{"compound": "4H-SiC", "system": "substitutional B impurity at the Si site (site 1 of 2), 25% B", "method": "GGA-PBEsol", "lattice constant a [Å]": 3.010, "lattice constant c [Å]": 9.946, "mean distance from the doped site to its 4 nearest neighbours [Å]": 1.908, "change in volume per atom [%]": -5.169}
{"compound": "SnGeS4", "system": "sheet", "method": "GGA-PBEsol", "lattice constant a [Å]": 3.518, "lattice constant b [Å]": 6.110, "height between the outermost atoms [Å]": 2.901}
{"compound": "BeCdSeTe", "space_group": "P3m1, trigonal", "system": "substitutional Bi impurity at the Se site, 1 in 9", "method": "GGA-PBE", "lattice constant a [Å]": 4.169, "lattice constant c [Å]": 7.022, "mean distance from the doped site to its nearest neighbour [Å]": 2.452, "change in volume per atom [%]": 1.480}
{"compound": "MoReS2Se2", "space_group": "P1", "system": "N substituting for S (site 4 of 4), 1 in 8", "method": "PBE+D3(BJ)", "lattice constant a [Å]": 3.160, "lattice constant b [Å]": 5.506, "lattice constant c [Å]": 12.80, "mean distance from the doped site to its 3 nearest neighbours [Å]": 2.015, "change in volume per atom [%]": -1.028}
{"compound": "ordered AlAs0.5Sb0.5", "space_group": "Cm, monoclinic", "system": "substitutional Ge impurity at the Al site (site 5 of 6), 4.17% Ge", "method": "GGA-PBE", "lattice constant a [Å]": 22.10, "lattice constant b [Å]": 4.223, "lattice constant c [Å]": 7.319, "mean distance from the doped site to its 4 nearest neighbours [Å]": 2.667, "change in volume per atom [%]": 0.377}
{"compound": "indium arsenide InAs", "space_group": "R-3m, rhombohedral", "system": "under +0.8% of biaxial strain in the (111) plane", "method": "GGA-PBEsol", "lattice constant a [Å]": 4.030, "lattice constant c [Å]": 9.686}
{"compound": "ordered Ta0.25Nb0.75Ru", "space_group": "Cmmm, orthorhombic", "method": "GGA-PBEsol", "lattice constant a [Å]": 6.808, "lattice constant b [Å]": 11.89, "lattice constant c [Å]": 3.054, "density [g/cm³]": 11.61, "mean distance to the nearest neighbour [Å]": 2.658, "shortest distance between two atoms [Å]": 2.628}
{"compound": "xenotime YPO4", "space_group": "I41/amd", "system": "As substituting for P, 1 in 6", "method": "r²SCAN", "lattice constant a [Å]": 6.926, "lattice constant c [Å]": 6.076, "mean distance from the doped site to its 4 nearest neighbours [Å]": 1.683, "change in volume per atom [%]": 1.815}
{"compound": "ordered Hf0.75Zr0.25S2", "space_group": "P-3m1, trigonal", "method": "rVV10", "lattice constant a [Å]": 3.676, "lattice constant c [Å]": 23.38}
{"compound": "cobalt platinum nickel silicide CoPtNi2Si4", "space_group": "Pm, monoclinic", "system": "substitutional Ga impurity at the Si site (site 2 of 4), 12.5% Ga", "method": "r²SCAN", "lattice constant a [Å]": 5.240, "lattice constant b [Å]": 3.313, "lattice constant c [Å]": 5.887, "mean distance from the doped site to its 8 nearest neighbours [Å]": 2.521, "change in volume per atom [%]": 1.246}
{"compound": "cobalt sulfide CoS2", "space_group": "Pa-3, cubic", "system": "substitutional Se impurity at the S site, 6.25% Se", "method": "GGA-PBEsol", "lattice constant a [Å]": 5.415, "mean distance from the doped site to its 4 nearest neighbours [Å]": 2.319, "change in volume per atom [%]": 1.195}
{"compound": "rubidium platinum iodide Rb2PtI6", "space_group": "Fm-3m, cubic", "system": "substitutional Cl impurity at the I site, 1 in 24", "method": "GGA-PBEsol", "lattice constant a [Å]": 11.12, "mean distance from the doped site to its nearest neighbour [Å]": 2.373, "change in volume per atom [%]": -0.847}
{"compound": "SnPtSe4", "space_group": "P21/m", "method": "rev-vdW-DF2", "lattice constant a [Å]": 8.390, "lattice constant b [Å]": 3.833, "lattice constant c [Å]": 8.957, "density [g/cm³]": 7.337, "mean distance to the nearest neighbour [Å]": 2.594, "β of the conventional cell [°]": 98.26}
{"compound": "TaSiC2", "space_group": "P3m1, trigonal", "system": "substitutional In impurity at the Si site (site 2 of 3), 1 in 12", "method": "r²SCAN", "lattice constant a [Å]": 3.242, "lattice constant c [Å]": 16.38, "mean distance from the doped site to its 4 nearest neighbours [Å]": 2.171, "change in volume per atom [%]": 1.861}
{"compound": "W2NiCuAl4 intermetallic", "space_group": "P4/mmm, tetragonal", "method": "GGA-PBEsol", "lattice constant a [Å]": 3.806, "lattice constant c [Å]": 7.645}
{"compound": "lead tin sulfide Pb3Sn2S5", "space_group": "C2/m, monoclinic", "method": "GGA-PBE", "lattice constant a [Å]": 13.94, "lattice constant b [Å]": 4.203, "lattice constant c [Å]": 10.29, "density [g/cm³]": 6.447, "mean distance to the nearest neighbour [Å]": 2.946, "β of the conventional cell [°]": 119.5}
{"compound": "MoW3S6Se2", "space_group": "Cm, monoclinic", "method": "PBE+D3(BJ)", "lattice constant a [Å]": 11.03, "lattice constant b [Å]": 6.376, "lattice constant c [Å]": 7.155, "density [g/cm³]": 7.684, "mean distance to the nearest neighbour [Å]": 2.424, "β of the conventional cell [°]": 121.0}
{"compound": "Pd2SrPAs", "space_group": "P4mm, tetragonal", "method": "GGA-PBE", "lattice constant a [Å]": 4.268, "lattice constant c [Å]": 5.373}
{"compound": "Fe", "system": "(111) slab, about 8 Å thick", "method": "GGA-PBEsol", "remark": "doubtful", "lattice constant a [Å]": 2.407, "mean distance to the nearest neighbour [Å]": 2.333, "height between the outermost atoms [Å]": 5.772}
{"compound": "hafnium nitride HfN", "space_group": "I4/mmm, tetragonal", "experiment": "HfN (cubic, Fm-3m): density 13.84 g/cm³ (theoretical)", "method": "GGA-PBE", "lattice constant a [Å]": 3.207, "lattice constant c [Å]": 4.532, "density [g/cm³]": 13.72, "mean distance to the nearest neighbour [Å]": 2.266, "mean distance from Hf to its 6 nearest neighbours [Å]": 2.267}
{"compound": "sodium lithium niobium oxide NaLiNb2O6", "space_group": "R3, rhombohedral", "system": "substitutional Mn impurity at the Li site, 1 in 4", "method": "GGA-PBEsol", "lattice constant a [Å]": 5.347, "lattice constant c [Å]": 13.77, "mean distance from the doped site to its 6 nearest neighbours [Å]": 2.210, "change in volume per atom [%]": 0.183}
{"compound": "ordered In0.25Ga0.75As", "space_group": "Amm2, orthorhombic", "method": "r²SCAN", "lattice constant a [Å]": 4.083, "lattice constant b [Å]": 8.178, "lattice constant c [Å]": 11.58}
{"compound": "yellow TlI", "experiment": "a = 4.582, b = 12.92, c = 5.251 Å (diffraction, on the paper's own axes), density 7.1 g/cm³ (yellow rhombic)", "method": "r2SCAN+rVV10", "lattice constant a [Å]": 4.600, "lattice constant b [Å]": 12.87, "lattice constant c [Å]": 5.203, "density [g/cm³]": 7.142, "mean distance to the nearest neighbour [Å]": 3.330, "mean spacing of the layers [Å]": 6.436}
{"compound": "wurtzite AlP", "space_group": "P63mc", "system": "Te substituting for P, 1 in 18", "method": "GGA-PBE", "lattice constant a [Å]": 3.925, "lattice constant c [Å]": 6.373, "mean distance from the doped site to its 4 nearest neighbours [Å]": 2.681, "change in volume per atom [%]": 1.815}
{"compound": "ordered W0.25Mo0.75Te2", "space_group": "P-6m2, hexagonal", "method": "rVV10", "lattice constant a [Å]": 3.598, "lattice constant c [Å]": 28.47}
{"compound": "cubic PdSe2", "system": "substitutional P impurity at the Se site, 1 in 16", "method": "GGA-PBE", "lattice constant a [Å]": 6.239, "mean distance from the doped site to its 4 nearest neighbours [Å]": 2.419, "change in volume per atom [%]": -1.368}
{"compound": "sodium iron fluoride NaFeF3", "space_group": "Cmcm, orthorhombic", "experiment": "a = 3.138, b = 10.209, c = 7.459 Å (on the paper's own axes)", "method": "GGA-PBE", "lattice constant a [Å]": 3.151, "lattice constant b [Å]": 10.44, "lattice constant c [Å]": 7.470}
{"compound": "cobalt nickel silicide Co3Ni2Si10", "space_group": "C2/m, monoclinic", "method": "GGA-PBE", "lattice constant a [Å]": 6.585, "lattice constant b [Å]": 19.02, "lattice constant c [Å]": 3.797}
{"compound": "Fe2PtNi intermetallic", "space_group": "P4/mmm, tetragonal", "method": "GGA-PBEsol", "lattice constant a [Å]": 3.636, "lattice constant c [Å]": 3.674}
{"compound": "MgSnAs2", "space_group": "R3m", "system": "In substituting for Mg, 25% In", "method": "GGA-PBEsol", "lattice constant a [Å]": 4.333, "lattice constant c [Å]": 20.73, "mean distance from the doped site to its 4 nearest neighbours [Å]": 2.644, "change in volume per atom [%]": 1.885}
{"compound": "1T-PtSe2", "space_group": "P-3m1, trigonal", "experiment": "a = 3.724, c = 5.062 Å (trigonal, C6), density 9.53 g/cm³", "method": "PBE+D3(BJ)", "lattice constant a [Å]": 3.772, "lattice constant c [Å]": 4.808, "density [g/cm³]": 9.897, "mean distance to the nearest neighbour [Å]": 2.527, "mean spacing of the layers [Å]": 4.808}
{"compound": "ordered CdCl1.5Br0.5", "space_group": "P3m1, trigonal", "method": "PBE+D3(BJ)", "lattice constant a [Å]": 3.892, "lattice constant c [Å]": 11.90, "density [g/cm³]": 4.371, "mean distance to the nearest neighbour [Å]": 2.680, "mean distance from Cd to its 6 nearest neighbours [Å]": 2.689}